Calculated properties

DFT (r2SCAN) predicts that ScNiBi₂ in P4/nmm (external pressure of 0.5 GPa) has a unit cell dimension a of 4.450 Å, a cell length c of 8.958 Å, a calculated density of 9.767 g/cm^3, a ⟨d_NN⟩ of 2.842 Å, a minimum first-shell coordination distance d_min of Ni of 2.626 Å and a distance from Ni to its farthest first-shell neighbor of 3.146 Å.

DFT (r2SCAN) predicts that HgGeBi₂ in I4̄2d has a unit cell dimension a of 6.638 Å, a cell length c of 12.74 Å, a calculated density of 8.176 g/cm^3 and a ⟨d_NN⟩ of 2.804 Å.

hybrid DFT (HSE06) predicts that ordered Ba₀.₅Ca₀.₅TiO₃ in Pmm2 has a unit cell dimension a of 3.879 Å, a lattice parameter b of 5.573 Å, a cell length c of 5.637 Å, a calculated density of 5.030 g/cm^3, a ⟨d_NN⟩ of 2.011 Å and a minimum first-shell coordination distance d_min of Ca of 2.402 Å.

DFT (r2SCAN) gives MnNi₁₄Sn in P4/mmm a unit cell dimension a of 5.029 Å, a cell length c of 7.105 Å, a calculated density of 9.199 g/cm^3 and a ⟨d_NN⟩ of 2.458 Å.

hybrid DFT (HSE06) predicts that NiAs-type BaO in P6₃/mmc (external pressure of 8 GPa) has a unit cell dimension a of 3.662 Å, a cell length c of 6.427 Å, a calculated density of 6.822 g/cm^3, a ⟨d_NN⟩ of 2.656 Å, a minimum first-shell coordination distance d_min of Ba of 2.656 Å and a distance from Ba to its farthest first-shell neighbor of 2.656 Å. When BaO (halite type, Fm-3m) at ambient pressure is measured, the density is 6.02 g/cm³.

DFT (r2SCAN) gives Ni2In3 in P-3m1 (+0.75% uniaxial strain along [11-20]) a unit cell dimension a of 4.376 Å, a cell length c of 5.309 Å, a calculated density of 8.665 g/cm^3, a ⟨d_NN⟩ of 2.629 Å, a minimum first-shell coordination distance d_min of Ni of 2.627 Å and a distance from Ni to its farthest first-shell neighbor of 2.956 Å. Experiment gives unstrained Ni2In3 (δ', D5_13, P-3m1) a = 4.39, c = 5.3 Å.

DFT (PBEsol) predicts that TbSF in P4/nmm has a unit cell dimension a of 3.754 Å, a cell length c of 6.811 Å, a calculated density of 7.266 g/cm^3 and a ⟨d_NN⟩ of 2.557 Å. Experimentally, it has a = 3.81, c = 6.839 Å (single crystal, 293 K, single-crystal X-ray diffraction) and a density of 7.04 g/cm³ (tetragonal PbFCl type, X-ray density).

DFT (PBEsol) predicts that Sc₆TaO₁₂ in R3̄ has a unit cell dimension a of 9.254 Å, a cell length c of 8.704 Å, a calculated density of 4.960 g/cm^3 and a ⟨d_NN⟩ of 2.022 Å.

DFT (r2SCAN) predicts that TaNb₂Mo₈ in C2/m (under biaxial strain of +1% in the (001) plane) has a unit cell dimension a of 13.29 Å, a lattice parameter b of 4.546 Å, a cell length c of 6.920 Å, a calculated density of 10.47 g/cm^3, a ⟨d_NN⟩ of 2.714 Å and a minimum first-shell coordination distance d_min of Nb of 2.750 Å.

DFT (PBEsol) gives Mn2Fe3Pt2Ni in Pmm2 (remark: not the ground state) a unit cell dimension a of 3.579 Å, a lattice parameter b of 5.312 Å, a cell length c of 5.279 Å, a calculated density of 12.02 g/cm^3 and a ⟨d_NN⟩ of 2.577 Å.

r²SCAN+D3(BJ) gives C₈H₄Cl₂N₂ in C2/c (external pressure of 4 GPa) a unit cell dimension a of 3.490 Å, a lattice parameter b of 18.18 Å, a cell length c of 10.07 Å, a calculated density of 2.072 g/cm^3, a ⟨d_NN⟩ of 1.247 Å and a minimum first-shell coordination distance d_min of C of 1.079 Å. Experimentally, C8H4Cl2N2 (C2/c) has a = 3.828, b = 18.905, c = 10.887 Å (120 K, X-ray diffraction, on the paper's own axes).

DFT (r2SCAN) predicts that Ba2PtNiS6 in Fm-3m (at 3 GPa) has a unit cell dimension a of 9.378 Å, a calculated density of 5.805 g/cm^3, a ⟨d_NN⟩ of 2.510 Å, a minimum first-shell coordination distance d_min of Pt of 2.392 Å, a distance from Pt to its farthest first-shell neighbor of 2.392 Å and a dilatation ΔV/V of -3.457 %.

DFT (r2SCAN) gives HfV₂Ta₆C₆ in Immm (under biaxial strain of -1.2% in the (010) plane) a unit cell dimension a of 4.379 Å, a lattice parameter b of 9.258 Å, a cell length c of 9.193 Å, a calculated density of 12.81 g/cm^3, a ⟨d_NN⟩ of 2.106 Å and a minimum first-shell coordination distance d_min of Hf of 2.203 Å.

DFT (r2SCAN) gives ordered InAs₀.₂₅Sb₀.₇₅ in Fmm2 a unit cell dimension a of 9.125 Å, a lattice parameter b of 9.132 Å, a cell length c of 12.86 Å, a calculated density of 5.575 g/cm^3 and a ⟨d_NN⟩ of 2.733 Å.

DFT (r2SCAN) predicts that Mn₆Fe₃Co₂Ni in Cm (67% unlike-species pairs, Cm ordering) has a unit cell dimension a of 8.903 Å, a lattice parameter b of 7.300 Å, a cell length c of 4.268 Å, a calculated density of 9.190 g/cm^3 and a ⟨d_NN⟩ of 2.381 Å.

DFT (r2SCAN) gives CaPdSn2 in Cmcm (at 6 GPa) a unit cell dimension a of 4.387 Å, a lattice parameter b of 10.84 Å, a cell length c of 7.256 Å, a calculated density of 7.389 g/cm^3, a ⟨d_NN⟩ of 2.802 Å and a minimum first-shell coordination distance d_min of Ca of 2.978 Å. When CaPdSn2 (Cmcm) is measured, a = 4.427, b = 11.138, c = 7.456 Å (X-ray diffraction, on the paper's own axes).

DFT (r2SCAN) predicts that Pd₂CuIn₄ in C2/m (external pressure of 1 GPa) has a unit cell dimension a of 12.28 Å, a lattice parameter b of 4.319 Å, a cell length c of 5.473 Å, a calculated density of 8.818 g/cm^3, a ⟨d_NN⟩ of 2.663 Å and an average distance from the Pd site to its 10 nearest neighbors of 2.796 Å.

r²SCAN+D3(BJ) gives C18H18Br2N2O2 in P-1 (at 2 GPa) a unit cell dimension a of 4.858 Å, a lattice parameter b of 8.168 Å, a cell length c of 9.825 Å, a calculated density of 2.003 g/cm^3, a ⟨d_NN⟩ of 1.160 Å and a minimum first-shell coordination distance d_min of Br of 1.896 Å. Experiment gives C18H18Br2N2O2 (P-1) a = 4.946, b = 8.66, c = 10.729 Å (single crystal, 296 K, single-crystal X-ray diffraction, on the paper's own axes).

DFT (PBEsol) gives CeScSi in I4/mmm a unit cell dimension a of 4.172 Å, a cell length c of 15.58 Å, a calculated density of 5.223 g/cm^3 and a ⟨d_NN⟩ of 2.914 Å. As measured, it has a = 4.3, c = 15.8 Å (single crystal, single-crystal X-ray photographs).

DFT (r2SCAN) predicts that Mo₂Ni in I4/mcm (under biaxial strain of -0.8% in the (001) plane) has a unit cell dimension a of 5.875 Å, a cell length c of 4.818 Å, a calculated density of 10.01 g/cm^3, a ⟨d_NN⟩ of 2.476 Å, a minimum first-shell coordination distance d_min of Mo of 2.510 Å and a distance from Mo to its farthest first-shell neighbor of 2.538 Å.

hybrid DFT (HSE06) predicts that CsICl6 in R-3 (-4.5% biaxial strain in the (0001) plane) has a unit cell dimension a of 9.692 Å, a cell length c of 9.329 Å, a calculated density of 3.102 g/cm^3, a ⟨d_NN⟩ of 2.625 Å, a minimum first-shell coordination distance d_min of Cl of 2.466 Å and a distance from Cl to its farthest first-shell neighbor of 2.466 Å.

DFT (PBEsol) predicts that TiPSe in Immm has a unit cell dimension a of 3.342 Å, a lattice parameter b of 4.821 Å, a cell length c of 11.97 Å, a calculated density of 5.435 g/cm^3 and a ⟨d_NN⟩ of 2.484 Å.

DFT (r2SCAN) gives TaW₅Mo in Fmm2 (under biaxial strain of -3% in the (001) plane) a unit cell dimension a of 3.083 Å, a lattice parameter b of 4.376 Å, a cell length c of 32.31 Å, a calculated density of 18.23 g/cm^3, a ⟨d_NN⟩ of 2.676 Å and a minimum first-shell coordination distance d_min of Ta of 2.676 Å.

r²SCAN+D3(BJ) predicts that C2P2O6S2 in C2/c (at 6 GPa) has a unit cell dimension a of 7.725 Å, a lattice parameter b of 6.870 Å, a cell length c of 11.37 Å, a calculated density of 2.725 g/cm^3 and a ⟨d_NN⟩ of 1.461 Å.

DFT (r2SCAN) gives ordered Ga₀.₅Al₀.₅As₀.₁₂₅P₀.₁₂₅Sb₀.₇₅ in Cm (external pressure of 1.5 GPa) a unit cell dimension a of 28.78 Å, a lattice parameter b of 4.210 Å, a cell length c of 7.288 Å, a calculated density of 4.755 g/cm^3, a ⟨d_NN⟩ of 2.544 Å and a minimum first-shell coordination distance d_min of Sb of 2.606 Å.

HSE06+D3 gives C2H2Cl4 in P21/c a unit cell dimension a of 6.537 Å, a lattice parameter b of 6.316 Å, a cell length c of 7.627 Å, a calculated density of 1.846 g/cm^3, a ⟨d_NN⟩ of 1.425 Å and a β angle of the conventional unit cell of 106.5 degrees.

r²SCAN+rVV10 predicts that Ta2GaCl6 in C2/m (-0.5% biaxial strain in the (001) plane) has a unit cell dimension a of 12.70 Å, a lattice parameter b of 3.304 Å, a cell length c of 10.58 Å, a calculated density of 5.187 g/cm^3, a ⟨d_NN⟩ of 2.553 Å and a minimum first-shell coordination distance d_min of Cl of 2.487 Å.

DFT (r2SCAN) predicts that HfNi4S4 in I-42m has a unit cell dimension a of 5.329 Å, a cell length c of 10.41 Å, a calculated density of 6.081 g/cm^3, a ⟨d_NN⟩ of 2.221 Å, a minimum first-shell coordination distance d_min of Hf of 2.392 Å and a distance from Hf to its farthest first-shell neighbor of 2.664 Å.

DFT (r2SCAN) gives Ta3Pb in I-42m (-4.5% biaxial strain in the (110) plane) a unit cell dimension a of 10.72 Å, a cell length c of 5.444 Å, a calculated density of 16.01 g/cm^3, a ⟨d_NN⟩ of 2.752 Å, a minimum first-shell coordination distance d_min of Ta of 2.638 Å and a distance from Ta to its farthest first-shell neighbor of 3.325 Å.

DFT (PBEsol) gives Mn6ZnSn in Pm (at 2 GPa) a unit cell dimension a of 5.237 Å, a lattice parameter b of 4.167 Å, a cell length c of 5.278 Å, a calculated density of 8.529 g/cm^3, a ⟨d_NN⟩ of 2.461 Å and a minimum first-shell coordination distance d_min of Zn of 2.560 Å.

DFT (r2SCAN) predicts that Na6CrS4 in P63mc (spins alternating (0001) planes) has a unit cell dimension a of 8.996 Å, a cell length c of 6.793 Å, a calculated density of 2.219 g/cm^3 and a ⟨d_NN⟩ of 2.598 Å.

DFT (PBEsol) predicts that Ba4MgZn3Ge4 in Imm2 has a unit cell dimension a of 4.456 Å, a lattice parameter b of 19.09 Å, a cell length c of 7.751 Å, a calculated density of 5.342 g/cm^3 and a ⟨d_NN⟩ of 2.854 Å.